{"compound": "Au7Cu", "space_group": "I4/mmm", "method": "DFT-PBEsol", "formation energy [eV per atom]": -0.01}
{"compound": "tetragonal BaMg₂Cd₃", "space_group": "P4/mmm", "system": "at the lattice parameters of BaMg₂Au₃", "method": "MVS", "density of states within about 0.2 eV of the Fermi level [states/eV per atom]": 0.401}
{"compound": "orthorhombic AuPdNiGa", "space_group": "Pmmm", "method": "DFT-PBEsol", "remark": "doubtful: it relaxed to a cell whose proportions differ from the given one's by over 8%", "formation energy [eV per atom]": -0.34}
{"compound": "Lu2Cu2SrPbS6", "space_group": "Amm2", "system": "-1.5% uniaxial strain along [100]", "method": "MACE-MPA-0 (machine-learned potential)", "volume [Å³ per atom]": 21.0}
{"compound": "trigonal PbGe₃C₂", "space_group": "P3m1", "system": "(112̄0) in-plane biaxial strain of -1.5%", "method": "r²SCAN+D3(BJ)", "density of states within about 0.2 eV of the Fermi level [states/eV per atom]": 0.101}
{"compound": "cubic VCo", "space_group": "Pm3̄m", "method": "DFT-PBEsol", "net magnetic moment [μB per atom]": 0.92}
{"compound": "rhombohedral SrPdBr₆", "space_group": "R3̄", "system": "uniaxially strained by +2% along [11̄00]", "method": "DFT-r2SCAN", "energy relative to the unstrained cell [meV/atom]": 0.579, "uniaxial stress, positive in tension [GPa]": 0.314}
{"compound": "trigonal BaYCu₂Si₂", "space_group": "P3̄m1", "system": "at the lattice parameters of BaYCu₂Ge₂", "method": "DFT-r2SCAN", "mean distance to the nearest neighbour [Å]": 2.747, "mean distance from the Si site to its 3 nearest neighbours [Å]": 2.513}
{"compound": "rhombohedral Ba₂LaTaO₆", "space_group": "R3̄", "system": "(112̄0) in-plane biaxial strain of -0.5%", "method": "DFT-PBEsol", "volume [Å³ per atom]": 15.8}
{"compound": "monoclinic Cu₇Sn₃", "space_group": "C2/m", "system": "at the lattice parameters of Ni₇Sn₃", "method": "DFT-HSE06", "theoretical band gap [eV]": 0.00}
{"compound": "cubic MnRhCoSi", "space_group": "F4̄3m", "system": "(001) in-plane biaxial strain of -2%", "method": "DFT-HSE06", "theoretical band gap [eV]": 0.00}
{"compound": "monoclinic TaNb₂BiO₁₀", "space_group": "Cm", "system": "at 8 GPa", "method": "MS2", "hole mass (harmonic mean over directions) [m_e]": 1.892}
{"compound": "wurtzite-stannite copper zinc germanium selenide", "method": "SCAN0", "theoretical smallest direct gap [eV]": 1.831, "expt.": "Cu2ZnGeSe4 (I-4): band gap 1.38 eV (powder, diffuse reflectance)"}
{"compound": "rhombohedral PbSrPBr", "space_group": "R3m", "method": "PET-OMat-S (machine-learned potential)", "lowest optical phonon at the zone centre (negative if imaginary) [cm⁻¹]": 57.67}
{"compound": "rhombohedral ScGe₃O₆H₃", "space_group": "R3m", "method": "BLYP", "remark": "doubtful", "hole mass (harmonic mean over directions) [m_e]": 4.164}
{"compound": "orthorhombic Nb₄Mo₃Ru", "space_group": "Pmmm", "system": "(001) in-plane biaxial strain of -1%", "method": "DFT-r2SCAN", "longest distance from Nb to its first shell of neighbours [Å]": 2.818, "strain normal to the (001) plane [%]": 1.009}